Calculated properties

Calculations on KAu3S2 (space group P213) with HSEsol yield a calculated least direct gap of 3.62 eV, a density of 6.00 g/cm³ and an energy above competing phases of 11 meV/atom.

Calculations on Ni3TeO6-type Mn2ScSbO6 with r2SCAN+rVV10 yield a calculated least direct gap of 2.14 eV.

With HSE06, we obtain for CsSb (space group #19) a calculated least direct gap of 1.12 eV. When it is measured, the band gap is 0.8 eV.

With PBE, we obtain for LuCu5S4 (space group #11) a calculated least direct gap of 0.62 eV.

With HSE06, we obtain for K2NaAlN2 (space group Ibam) a calculated least direct gap of 2.36 eV.

With HSE06, we obtain for CdZn4Te5 (space group #160) a calculated least direct gap of 1.85 eV.

With HSE06, we obtain for Ag5Hg2Cl9 (space group #12) a calculated least direct gap of 2.60 eV.

With HSE06, we obtain for LaZrSbO6 (space group #149) a calculated least direct gap of 5.08 eV.

With HSE06, we obtain for MnCr2S4 (space group #12) a calculated least direct gap of 1.89 eV.

Calculations on Mg2HgZnPo4 (space group #121) with HSE06 yield a calculated least direct gap of 0.61 eV.

Calculations on Pb3UO6 (space group P21/c) with r2SCAN+rVV10 yield a calculated least direct gap of 1.34 eV.

Calculations on Tl2Hg3Se4 (space group #21) with HSE06 yield a calculated least direct gap of 1.38 eV. As measured, Tl2Hg3Se4 (C2/c) has an optical gap of 1.57 eV (at an unstated temperature).

Calculations on Cs4AuInSn3 (space group #9) with PBE yield a calculated least direct gap of 0.58 eV.

Calculations on KV3O6 (space group C2/c) with r2SCAN+U yield a calculated least direct gap of 0.85 eV.

Calculations on SiBO3F (space group #4) with HSE06 yield a calculated least direct gap of 8.76 eV.

With HSE06, we obtain for BiCdS2Br (space group #12) a calculated least direct gap of 2.58 eV.

Calculations on Y4CuCo3O12 (space group #2) with r2SCAN+U yield a calculated least direct gap of 1.29 eV.

With PBE0, we obtain for cubic double perovskite Cs2NaBiF6 a calculated least direct gap of 7.36 eV, a density of 5.14 g/cm³ and an energy above competing phases of -14 meV/atom.

With r2SCAN, we obtain for MgMnFeOsO6 (space group R3) a calculated least direct gap of 0.79 eV.

Calculations on Li2Sr3Zn2P4 (space group #164) with r2SCANh yield a calculated least direct gap of 1.32 eV, a density of 3.76 g/cm³ and an energy above competing phases of 20 meV/atom.

Calculations on infinite-layer SrCuO2 with r2SCAN+rVV10 yield a calculated least direct gap of 0.90 eV. Experiment gives SrCuO2 (Cmcm) a band gap of 1.42 eV (single crystal, 300 K, polarized absorption).

Calculations on Sc3PS2Br2 (space group Immm) with HSE06 yield a calculated least direct gap of 1.59 eV.

With r2SCAN+rVV10, we obtain for NaSiO(OH)3 (space group R3) a calculated least direct gap of 5.82 eV.

With r2SCAN+rVV10, we obtain for Rb2Co2O5 (space group C2/m) a calculated least direct gap of 0.31 eV.

With r2SCAN, we obtain for Li5V3Te7O30 (space group P1) a calculated least direct gap of 0.54 eV.

Calculations on Mn7O12 (space group P-1) with r2SCAN+U yield a calculated least direct gap of 0.95 eV.

With HSE06, we obtain for Rb2BaPa2O7 (space group #139) a calculated least direct gap of 4.98 eV.

Calculations on BaBeSi2O6 (space group P1) with HSE06 yield a calculated least direct gap of 7.44 eV.

Calculations on NaF2(BF4) (space group P-1) with r2SCAN yield a calculated least direct gap of 4.17 eV.

With r2SCAN+U+rVV10, we obtain for TlMnCl3 (space group #62) a calculated least direct gap of 3.47 eV.

Calculations on Zn2Be3Si5N10 (space group #1) with r2SCAN yield a calculated least direct gap of 5.08 eV.

Calculations on Ge(SeO3)2 (space group #14) with HSE06 yield a calculated least direct gap of 5.86 eV. In the lab, it shows a band gap of 5.27 eV (powder, optical diffuse reflectance).